Calculated properties

Calculations on AsS2BrF6 in P1 with r²SCAN+D4 yield a calculated energy band gap of 1.72 eV.
Calculations on the rhodium tantalum oxide RhTaO4 in I41md with HSE06 yield a calculated smallest direct band-gap energy Eg,dir of 2.75 eV.
With r2SCAN, we obtain for Sr4Fe4O11 in P4/mmm (remark: the magnetic order is undecided) a maximum local moment m_max of 3.47 μ_B, a μ_0M_s of 0.00 T, a Fermi-level spin polarization magnitude of 0.0 % and an energy of the lowest non-ferromagnetic order relative to the ferromagnetic state of -1 meV per magnetic atom. As measured, Sr4Fe4O11 (Cmmm) has an ordered moment of 3.55 μB (for Fe, the largest, as the other Fe site stays paramagnetic).
Calculations on cubic perovskite NiKF3 with r²SCAN linear response, mean field yield a mean-field T_N from linear-response exchange constants of 406 K.
Calculations on Cs2NaTlF6 in Fm-3m with HSE06 under pressure (with r²SCAN's cells and pressures) yield a dE_g/d(ln V) (HSE06) of -2.32 eV and a volume deformation potential aV of the smallest direct HSE06 gap of -2.32 eV.
Calculations on the beryllium manganese aluminum oxide BeMnAlO4 in Pnma with r²SCAN+U yield a volume of 8.8 A^3/atom.
Calculations on the potassium cobalt sulfide KCoS2 in C2/c with r2SCAN yield a ΔEf of -0.82 eV per atom.
Calculations on AlOCl in I4/m with r2SCAN yield a magnetization M of 0.00 μ_B/atom.
Calculations on L10 PdCo with r2SCAN yield a ΔEf of 0.06 eV per atom.
Calculations on K3CrOF5 in P-1 with r²SCAN+U yield a volume of 16.3 A^3/atom.
Calculations on BeTl2GeTe4 in I-42m with r²SCAN+rVV10 yield a theoretical density of 7.04 g/cm³, an energy relative to competing phases of 19 meV per atom and a cohesive energy per atom of 3.12 eV per atom.
With HSE06, we obtain for the rubidium bismuth fluoride RbBi2F7 in Cmm2 a magnetization M of 0.00 μ_B/atom.
With r²SCAN+rVV10, we obtain for B2 SnTe a volume of 28.6 A^3/atom. Experimentally, SnTe (Fm-3m) has a volume of 31.55 Å³/atom (diffraction).
With r²SCAN+U, we obtain for Ca4MnO5 in P21/m a magnetization M of 0.00 μ_B/atom.
With r2SCAN, we obtain for Fe2OCl4 in P21/m a maximum local moment m_max of 3.77 μ_B, a μ_0M_s of 0.00 T and an energy of the lowest non-ferromagnetic order relative to the ferromagnetic state of -62 meV per magnetic atom.
Calculations on the barium niobium molybdenum oxide Ba2NbMoO6 in Fm-3m with HSE06 yield a calculated energy band gap of 1.03 eV.
Calculations on the lithium beryllium hydride Li2Be5H12 in P-4 with r2SCAN yield a theoretical density of 0.73 g/cm³ and an energy relative to competing phases of 43 meV per atom.
Calculations on the rubidium sodium gallium arsenide Rb2NaGaAs2 in Ibam with r2SCAN yield a high-frequency relative permittivity of 6.45, a lowest Γ-point optical vibrational wavenumber of 59 cm⁻¹ and a highest zone-centre vibrational frequency including the LO shift of 225 cm⁻¹.
With r²SCAN+rVV10, we obtain for 1T-MnO2 in P-3m1 a ΔEf of -1.98 eV per atom. In the lab, MnO2 (pyrolusite, P42/mnm) shows a formation enthalpy of -520 kJ/mol (298 K).
Calculations on the thallium niobium vanadium chloride Tl2NbVCl6 in P-3m1 with r²SCAN+rVV10 yield a maximum local moment m_max of 2.25 μ_B, a μ_0M_s of 0.00 T and an energy of the lowest non-ferromagnetic order relative to the ferromagnetic state of -245 meV per magnetic atom.
With r²SCAN+rVV10, we obtain for pyrite-type MnTe2 in Pa-3 a ΔEf of -0.41 eV per atom. In the lab, MnTe2 (Pa-3) shows a formation enthalpy of -125.6 kJ/mol.
With r²SCAN+U, we obtain for the chromium oxide Cr2O3 in P21/c a magnetization M of 0.00 μ_B/atom.
Calculations on Pb2HgTiO5 in P4mm with r2SCAN yield a theoretical density of 8.72 g/cm³, an energy relative to competing phases of 122 meV per atom and a cohesive energy per atom of 4.42 eV per atom.
With HSE06, we obtain for the zinc tin selenide Zn2SnSe4 in P-42m a calculated energy band gap of 1.46 eV.
With r2SCAN, we obtain for the La-Pt-In compound La2Pt2In in P4/mbm a ΔEf of -1.16 eV per atom.
With r²SCAN+rVV10, we obtain for the silver vanadium chloride AgVCl6 in Fddd a volume of 23.7 A^3/atom.
Calculations on the lanthanum manganese gallium germanide LaMn6GaGe5 in R3m with a learned potential, which relaxed it where DFT didn't yield a V (MLIP-relaxed) of 15.93 A^3/atom, a formation energy of the structure optimised solely with a machine-learnt potential of -0.211 eV per atom and a MLIP hull distance at the MLIP-optimized geometry of 109 meV per atom.
Calculations on Y2ZnGe in I-4m2 with BEEF-vdW yield a magnetization M of 0.13 μ_B/atom.
With r2SCAN, we obtain for TiBaOF4 in Pbcm a volume of 14.0 A^3/atom. When TiBaOF4 (Pbcm) is measured, the volume is 14.02 Å³/atom (diffraction).
With r2SCAN, we obtain for the Ni-Zn compound Ni3Zn in I4/mmm a maximum local moment m_max of 0.53 μ_B, a μ_0M_s of 0.33 T, a Fermi-level spin polarization magnitude of 62 % and an energy of the lowest non-ferromagnetic order relative to the ferromagnetic state of 19 meV per magnetic atom.
With r2SCAN, we obtain for the Th-Co-Zn compound Th2Co15Zn2 in R-3m a ΔEf of -0.06 eV per atom.
Calculations on RaFeSi2O6 in P4/mmm with r²SCAN+U yield a theoretical density of 4.79 g/cm³ and an energy relative to competing phases of -1 meV per atom.